DFT results

HSEsol run on monoclinic HfO2 (001) (#14), 10.4 Å thick (remark: doubtful: the cells may differ in a second way, such as a distortion that only some of them made, so their differences needn't come from the stated change) finished: calculated bandgap = 5.2 eV; vs measured: bulk HfO2 (monoclinic, P21/c): band gap = 5.31 eV (powder, 300 K, diffuse reflectance)
DFT-LDA run on Cu6Ag (001) (#12), 17.2 Å thick finished: calculated bandgap = 0.0 eV
PBE0@PBE run on phenacite-type Ge3N4 (0001), 7.8 Å thick finished: calculated bandgap = 2.5 eV
DFT (PBE) run on TiSi, slab model of the (110) surface, roughly 7 Å in thickness, outermost Si sites occupied by Ge finished: calculated bandgap = 0.0 eV
DFT (PBE) run on SnMg3, slab model of the (0001) surface, film thickness ~10 Å finished: calculated bandgap = 0.0 eV
optB88-vdW run on ordered Hf0.8Zr0.2N (#71) finished: calculated bandgap = 0.0 eV
DFT (PBEsol) run on TiAl2, (001) film, about 12 Å thick, with Ga for the outermost Al finished: calculated bandgap = 0.0 eV
HSE06@PBE run on ordered CdS0.5Se0.5 (11-20) (#156), 8.4 Å thick finished: calculated bandgap = 2.6 eV
PBE0@PBE run on 2H-SnS2, two-dimensional crystal, 4-layer stack finished: calculated bandgap = 2.9 eV; vs measured: SnS2 (P-3m1): band gap = 2.27 eV (monolayer)
DFT (PBEsol) run on ZnScInO4 (11-20) (#160), 8.5 Å thick finished: calculated bandgap = 1.9 eV
PBE0@PBE run on CdZnSSe (P3m1), (11-20) surface, 4.0 Å film finished: calculated bandgap = 4.3 eV; vs measured: Cd0.5Zn0.5S0.5Se0.5 (wurtzite, P63mc): band gap = 2.45 eV (film, 300 K, optical transmission)
HSE06@PBE run on InGaP2 (Pmn21), (100) surface, 10.0 Å film finished: calculated bandgap = 1.7 eV; vs measured: bulk InGaP2 (phase not stated): band gap = 1.8 eV